{"formula": "Bi2Mn4O9", "sg": "Pbam", "xc": "PBE+U", "formation energy from the elements [eV/atom]": -1.81}
{"formula": "IrRu3", "sg": "R-3m", "xc": "GGA-PBE", "formation energy from the elements [eV/atom]": 0.05}
{"formula": "ordered In0.5Ga0.5Se", "sg": "P-6m2", "xc": "optB88-vdW", "formation energy from the elements [eV/atom]": -0.57}
{"formula": "Cs2NaInI6", "sg": "P4/mmm", "xc": "PW91", "remark": "doubtful: it includes the strain energy of another functional's geometry", "formation energy from the elements [eV/atom]": -1.31}
{"formula": "PtNi3Ge2Si2", "sg": "Pm", "xc": "GGA-PBEsol", "formation energy from the elements [eV/atom]": -0.49}
{"formula": "ordered Hg0.5Zn0.5S", "sg": "P4/mmm", "xc": "PET-OMAD-S (machine-learned potential)", "formation energy from the elements [eV/atom]": -0.25}
{"formula": "rock-salt ZrN", "sg": "Fm-3m", "xc": "GGA-PBE", "formation energy from the elements [eV/atom]": -1.76, "measured": "formation enthalpy -365.3 kJ/mol (298 K, NIST-JANAF thermochemical tables)"}
{"formula": "EuAg3Au2", "sg": "Cmmm", "xc": "GGA-PBEsol", "formation energy from the elements [eV/atom]": -0.30}
{"formula": "CuBiSe2", "sg": "R3m", "xc": "AM05", "remark": "doubtful: it includes the strain energy of another functional's geometry", "formation energy from the elements [eV/atom]": -0.07, "measured": "CuBiSe2 (phase not stated): formation enthalpy -105.9 kJ/mol (298 K, EMF)"}
{"formula": "Ge2Si3C3Sn2", "sg": "R3m", "xc": "optB88-vdW", "remark": "doubtful: it includes the strain energy of another functional's geometry", "formation energy from the elements [eV/atom]": 0.35}
{"formula": "Co3S4", "sg": "Fd-3m", "xc": "MACE-MPA-0 (machine-learned potential)", "formation energy from the elements [eV/atom]": -0.44, "measured": "formation enthalpy -360 kJ/mol (298 K, thermochemical tables)"}
{"formula": "LaAg2", "sg": "P6/mmm", "xc": "SCAN", "remark": "doubtful: it includes the strain energy of another functional's geometry", "formation energy from the elements [eV/atom]": -0.34}
{"formula": "YAgOS", "sg": "R3m", "xc": "GGA-PBEsol", "formation energy from the elements [eV/atom]": -1.77}
{"formula": "TiSn3S8", "sg": "R-3m", "xc": "LDA", "formation energy from the elements [eV/atom]": -0.69}
{"formula": "ZnHgSeTe", "sg": "R3m", "xc": "PET-OMat-S (machine-learned potential)", "formation energy from the elements [eV/atom]": -0.32}
{"formula": "Ta2Nb2VMoN6", "sg": "P-6", "xc": "LDA", "formation energy from the elements [eV/atom]": -1.55}